DFT results

MgZr2N3Br (P4/mmm); DFT (r2SCAN); density of states N(E) averaged over approximately EF ± 0.2 eV 0.160 states/eV per atom; Hill shear modulus 70.56 GPa; polycrystalline Young's modulus (Hill) 182.6 GPa; elastic stiffness c11 353.4 GPa; elastic stiffness c12 85.73 GPa; elastic stiffness c13 50.57 GPa
ordered In0.5Al0.5N (P3m1), -1.5% [0001] uniaxial strain; DFT-PBEsol (remark: without LO-TO splitting); highest phonon wavenumber at q = 0 (without LO–TO splitting) 718 cm^-1
Al3In2Sc2N7 (R3m), -3% (0001) biaxial strain, out-of-plane dimension fixed; DFT (r2SCAN); theoretical Eg (direct) 1.738 eV
ZrPCl (P3m1), (0001) plane strained biaxially by -1.6%; LDA (VWN); theoretical energy band gap 1.6 eV
Zn3CdS2Te2 (P-4m2), (001) plane strained biaxially by +1.6%; HSE06@PBE; theoretical Eg (direct) 1.627 eV
CrPS4 (C2/m), spins ferromagnetic; optB88-vdW; theoretical energy band gap 0.5 eV [experiment: CrPS4 (C2/m): optical gap = 1.4 eV (optical absorption edge)]
MoW3S2Se6 (P3m1), +1.6% (0001) biaxial strain, out-of-plane dimension fixed; GFN1-xTB (tight binding); elastic strain energy 5.776 meV/atom; average in-plane normal stress (+ tensile, − compressive) 3.016 GPa
L12 MnPt3 (Pm-3m); DFT-PBE; magnetic moment 1.1 Bohr magnetons per atom [experiment: net moment = 1.01 μB/atom (give or take 0.08, on a bulk sample)]